Computed values

According to r2SCAN meta-GGA, BaPb₃ (R3̄m, No. 166) (+1.5% [0001] uniaxial strain) has a volume of 34.6 A^3/atom.
At the vdW-DF3-opt2 level, SrNi₂Pb₂ (I4/mmm, No. 139) shows a volume of 23.0 A^3/atom.
According to HSE06 hybrid DFT, Cu₂BiAlSe₄ (I4̄2m, No. 121) has an E_onset (α = 10 μm⁻¹) of 2.090 eV, a R(589 nm) of 32.07 %, an index of refraction at 589 nm of 3.535, a 589 nm extinction coefficient of 0.501, an index of refraction at 193 nm of 2.086 and a 193 nm extinction coefficient of 1.916.
At the DFT-LDA level, PbCd2SnTe4 (Pmmm) shows a volume of 28.6 A^3/atom.
According to DFT (PBEsol), TiCoP (F4̄3m, No. 216) has a lowest zone-centre optic mode frequency (negative when imaginary) of 319.5 cm^-1, an average high-frequency dielectric constant of 18.11, a directionally averaged long-wavelength refractive index of 4.256 and a ne − no of 0.000.
According to WC, AuCd-type MoPt has an average DOS within approximately ±0.2 eV of the Fermi level of 0.743 states/eV per atom and a mean Fermi velocity ⟨vF⟩ of 3.679 10⁵ m/s.
At the revM11 level, Ru₂As₂TeSe (P1̄, No. 2) shows a calculated energy gap of 6.16 eV.
According to WC, HfNi₃Si₄ (Pm, No. 6) (under biaxial strain of -1.5% in the (010) plane) has an average DOS within approximately ±0.2 eV of the Fermi level of 0.404 states/eV per atom.
At the HSE03 level, Cs₄CrSe₄ (I4̄2m, No. 121) shows a calculated energy gap of 1.78 eV.
Experimentally, unstrained GaSe (P63/mmc) has a volume of 24.24 Å³/atom (diffraction). According to r2SCAN+D3(BJ), beta-GaSe (P63/mmc) (-0.5% uniaxial strain along [0001]) has a volume of 24.4 A^3/atom.
According to HSE06 hybrid DFT, Li2AgF3 (P-3m1) has a conduction-band effective mass of 1.13 m_e.
At the revTPSS level, Zr₂PtNiSi₄ (Cmc2₁, No. 36) (ordered Cmc21 structure with 50% unlike-atom pairs) shows a calculated energy gap of 0.00 eV.
At the PBEsol+D3(BJ) level, Cs₄ZnCdSb₂H₂ (Pm, No. 6) (-1% [001] uniaxial strain) shows a calculated direct band gap of 1.380 eV.
At the MEAM (force field) level, CrCo₈ (I4/mmm, No. 139) (+2.4% strain along the [100] axis, no transverse cell relaxation) shows an energy difference ΔE with respect to the unstrained lattice of 5.697 meV per atom and a uniaxial stress (tension positive) of 6.654 GPa.
According to r2SCAN meta-GGA, Ba₂CoPtN (P4/mmm, No. 123) (remark: not the ground state; doubtful) has an average DOS within approximately ±0.2 eV of the Fermi level of 0.427 states/eV per atom, a G_VRH of 30.51 GPa, a Young's modulus (Voigt–Reuss–Hill average) of 80.39 GPa, an elastic stiffness constant C11 of 118.7 GPa, an elastic stiffness constant C12 of 39.60 GPa and an elastic stiffness constant C13 of 30.59 GPa.
According to r2SCAN meta-GGA, Cd5Zn2S6Se (R3m) (-1% uniaxial strain along [0001]) has a calculated direct band gap of 1.613 eV.